First-principles data

At the HSE06 level, NbV2CrN4 (space group No. 65) shows a maximum local spin moment of 2.785 Bohr magnetons.

According to MS1, LaMn2SiN (space group No. 63) has a maximum local spin moment of 3.285 Bohr magnetons.

At the PBEsol level, KNaMnCl6 (space group No. 5) (parallel spin alignment) shows a maximum local spin moment of 2.673 Bohr magnetons.

According to WC, LiCrS2 (space group P-3m1) (on the lattice of LiCrSe2) has a maximum local spin moment of 2.777 Bohr magnetons, a magnetocrystalline anisotropy K per atom (K > 0 for an easy axis) of 0.012 meV per atom, a MAE per unit volume (positive for easy-axis anisotropy) of 0.110 MJ/m³ and an orbital part of the moment on the most strongly magnetic element of -0.031 Bohr magnetons. Measurements on unstrained LiCrS2 (P-3m1) find an ordered moment of 2.26 μB (powder, for Cr, neutron diffraction).

According to r²SCAN, CuMnO2 (space group No. 2) (uniaxial strain ∥ [100]: -2%) has a maximum local spin moment of 3.683 Bohr magnetons, a strain energy Es of 3.494 meV per atom and an applied uniaxial stress (σ > 0 for tension) of -4.619 GPa. Experiment gives unstrained CuMnO2 (triclinic, magnetically ordered, P-1) an ordered moment of 3.05 μB (powder, for Mn, earlier neutron diffraction).

At the PBEsol+SOC level, NpPd2Si2 (space group No. 139) shows a maximum local spin moment of 3.168 Bohr magnetons and a largest magnitude of the atomic orbital moment μL of 3.111 Bohr magnetons.

According to B3PW91, C2H8CoN2O4Te2 (space group No. 14) (under an applied pressure of 8 GPa) has a maximum local spin moment of 2.675 Bohr magnetons.

At the HSEsol level, BaSc2FeO6 (space group No. 148) shows a maximum local spin moment of 2.029 Bohr magnetons.